With PBEsol, we obtain for Ga4CuSc in No. 139 a computed bandgap energy of 0.00 eV. With r2SCAN, we obtain for Sc4O3N in No. 139 (no spin) a computed bandgap energy of 0.00 eV. Calculations on SnCaLiCl5 in No. 1 with HSE06 yield a computed bandgap energy of 4.33 eV. With r2SCAN, we obtain for Ir2ThBaSi6 in No. 99 a computed bandgap energy of 0.00 eV. Calculations on SiB4O8 in No. 5 with r2SCAN yield a computed bandgap energy of 8.33 eV. Calculations on NOF6B in No. 1 with r2SCAN+rVV10 yield a computed bandgap energy of 2.17 eV. Calculations on NbMn3O8 in No. 1 with HSE06 yield a computed bandgap energy of 2.17 eV. With HSE06, we obtain for CsPrCoS3 in Cmcm (remark: 4f levels left out) a computed bandgap energy of 2.34 eV. With HSE06, we obtain for SnMgN2 in No. 122 a computed bandgap energy of 2.21 eV. In the lab, SnMgN2 (alloy, Fm-3m) shows a band gap of 2.3 eV. With r2SCAN, we obtain for Tc in No. 194 a computed bandgap energy of 0.00 eV. When Tc (phase not stated) is measured, the band gap is 0 eV (metallic, no gap). With r2SCAN+rVV10, we obtain for ordered KTl2LaSe0.25S2.75 in No. 6 a computed bandgap energy of 1.86 eV. With r2SCAN+U, we obtain for V2CaO4 in No. 70 a computed bandgap energy of 1.16 eV. When V2CaO4 (calcium ferrite type, Pnma) is measured, the optical gap is 0.07 eV (polycrystal, onset of interband conductivity, optical conductivity). With HSE06, we obtain for Co2WHfSi2 in No. 115 a computed bandgap energy of 0.98 eV. With HSE06, we obtain for RuC in No. 216 a computed bandgap energy of 1.30 eV. Calculations on Se2S4O6F2 in No. 2 with an optimally tuned hybrid with spin-orbit coupling yield a computed bandgap energy of 3.57 eV. Calculations on HgSeS in P213 with HSE06 yield a computed bandgap energy of 0.42 eV.